Computed values

Formula	Space group	Case	experiment	Method	Remark	Result
monoclinic WSe3	P21/c	-	-	DFT-PBEsol	-	lowest q = 0 optical phonon frequency ν_opt (minus sign if imaginary) 32.89 1/cm
tetragonal Cr2Tl	I4/mmm	uniaxial [001] strain of +0.5%	-	DFT-r2SCAN	-	lowest q = 0 optical phonon frequency ν_opt (minus sign if imaginary) 123.1 1/cm
monoclinic Ga2InBN4	Cm	-	-	MACE-MPA-0 (machine-learned potential)	-	volume 11 Å^3/atom
CoZrH3	Cmcm	spins ferromagnetic	-	MS2	doubtful	net magnetic moment μ 0.3 Bohr magnetons per atom
Cu2O	Pn-3m	-	Poisson's ratio = 0.454 (single crystal, ultrasonic), longitudinal speed of sound = 4.5 km/s (single crystal), Debye temperature = 188 K (cuprite, 298 K)	DFT-r2SCAN	-	Poisson's ratio (Hill) 0.467; longitudinal wave velocity of the polycrystalline aggregate 4.790 km/s; transverse elastic wave velocity in the polycrystal 1.185 km/s; elastic Debye temperature θD 172.0 K
monoclinic Ti2SiGe	C2/m	+1.2% isotropic strain within the (001) plane	-	PET-MAD-S 1.6 (machine-learned potential)	-	total energy per atom referenced to zero strain 2.348 meV per atom; mean in-plane stress (negative in compression) 2.001 GPa
trigonal Cs3SbAsCl9	P3m1	-	-	DFT-PBE	-	harmonic mean of the directional hole effective masses 1.230 m₀
orthorhombic Pt2GeSi	Pmma	-2% isotropic strain within the (001) plane	-	DFT-r2SCAN	-	DOS near EF (about ±0.2 eV) 0.148 states/eV per atom; mean in-plane stress (negative in compression) -5.579 GPa
MoSeTe	P-6m2	-	-	PW91	doubtful	harmonic mean of the directional hole effective masses 0.963 m₀
hexagonal Co3Pd	P-6m2	-	-	DFT-r2SCAN	-	DOS near EF (about ±0.2 eV) 0.776 states/eV per atom; average electron speed at the Fermi level 3.634 10⁵ m/s; DOS spin polarization near EF -66.11 %; highest spin moment of any atom 1.927 μ_B
Ga4Te2SeS	-	freestanding sheet	-	DFT-PBEsol	doubtful	CBM depth below vacuum 4.1 eV
monoclinic PbCdS2O6	Pm	+1.5% isotropic strain within the (001) plane	-	PET-OMAD-S (machine-learned potential)	-	total energy per atom referenced to zero strain 1.490 meV per atom; mean in-plane stress (negative in compression) 1.107 GPa
orthorhombic HfSnO4	Cmmm	-	-	PET-MAD-S 1.6 (machine-learned potential)	-	lowest q = 0 optical phonon frequency ν_opt (minus sign if imaginary) 119.6 1/cm
monoclinic Li5SbO5	C2/m	uniaxial [001] strain of -1.5%	-	GLLB-SC	-	calculated lowest direct bandgap 6.010 eV
rhombohedral C5Si9	R3m	-	-	DFT-PBE	-	calculated energy gap 0.0 eV
rhombohedral NbBSi2	R3m	-	-	DFT-PBEsol	-	density 4.872 g/cc; mean nearest-neighbour distance 2.286 Å; unit-cell parameter a 3.120 Å; lattice constant c 19.39 Å; average distance from the Si site to its first coordination shell 2.756 Å